Computed values

When La4MgOS6 (P63mc) ([0001] axis strained uniaxially by +2%) is calculated with r²SCAN, the volume per atom is 22.7 Å3/atom.

When Bi2O3 (P-3m1) (at 3 GPa) is calculated with revPBE, the calculated VBM–CBM gap is 1.16 eV. In experiments on Bi2O3 (P21/c) at ambient pressure, the band gap is 2.8 eV (approximate).

We ran r²SCAN on Sn6SiC5 (Cm) (at 4 gigapascals) and found that its distance from tin to the furthest atom in its first coordination sphere is 3.761 Å and its volumetric strain is -10.42 %.

When ordered Ge0.5Si2.5N4 (Pm) ((100) in-plane biaxial strain of -1.5%) is calculated with LDA, the conduction-band effective mass is 0.83 m0.

We ran PBE on NaMnAsO4 (Pnma) (remark: not the ground state) and found that its volume per atom is 13.2 Å3/atom. Experimentally, it has a volume of 12.76 Å³/atom (diffraction).

We ran SCAN on Ga5N2Sb3 (Imm2) (at 3 gigapascals) and found that its DOS near E_F (about ±0.2 eV) is 0.225 states/eV per atom.

When the niobium telluride NbTe (P63/mmc) is calculated with rVV10, the DOS near E_F (about ±0.4 eV) is 0.717 states/eV per atom.

We ran PET-OMat-S (machine-learned potential) on ordered Hf0.25Zr0.75O2 (Pmm2) ((010) in-plane biaxial strain of +1%) and found that its volume per atom is 11.6 Å3/atom.

We ran PET-OMat-S (machine-learned potential) on the vanadium niobium nitride VNbN2 (P63/mmc) and found that its Hill shear modulus is 227.3 GPa, its Young's modulus (Voigt–Reuss–Hill average) is 551.2 GPa, its elastic constant C11 is 585.6 GPa, its elastic constant C12 is 159.8 GPa, its elastic constant C13 is 161.3 GPa and its elastic constant C33 is 754.6 GPa.

We ran vdW-DF-cx on the rubidium nickel sulfide Rb2Ni3S4 (Fmmm) and found that its conduction-band effective mass is 1.13 m0.

When NbPI (P-6m2) is calculated with LDA, the DOS near E_F (about ±0.2 eV) is 0.977 states/eV per atom.

We ran PET-OMAD-S (machine-learned potential) on Li4C2PN3 (Amm2) ([001] axis strained uniaxially by +2.4%) and found that its volume per atom is 14.4 Å3/atom.

We ran PBEsol on CuAu-ordered GaSb0.5As0.5 ((100) in-plane biaxial strain of -0.8%) and found that its calculated VBM–CBM gap is 0.00 eV. As measured, unstrained GaSb0.5As0.5 (alloy, F-43m) has a band gap of 0.81 eV.

We ran PBE on MnNiAs2 (P-3m1) (-1.2% biaxial strain in the (0001) plane) (remark: not the ground state) and found that its cell length a is 3.531 Å, its lattice parameter c is 5.476 Å, its crystallographic density D_x is 7.401 g/cm^3, its average nearest-neighbor distance ⟨d_NN⟩ is 2.441 Å, its distance from nickel to the closest atom in its first coordination shell is 2.427 Å and its distance from nickel to the furthest atom in its first coordination sphere is 2.738 Å.

When beta-Si3N4 (P63/m) is calculated with PBE+D3(BJ) (remark: doubtful: it includes the strain energy of another functional's geometry), the formation energy per atom is -1.21 eV atom⁻¹. Measurements on it find a formation enthalpy of -828 kJ/mol (powder, 298.15 K, fluorine combustion calorimetry).

When the zirconium tungsten boride ZrWB4 (P-6m2) is calculated with SCAN (remark: doubtful: it includes the strain energy of another functional's geometry), the formation energy per atom is -0.46 eV atom⁻¹.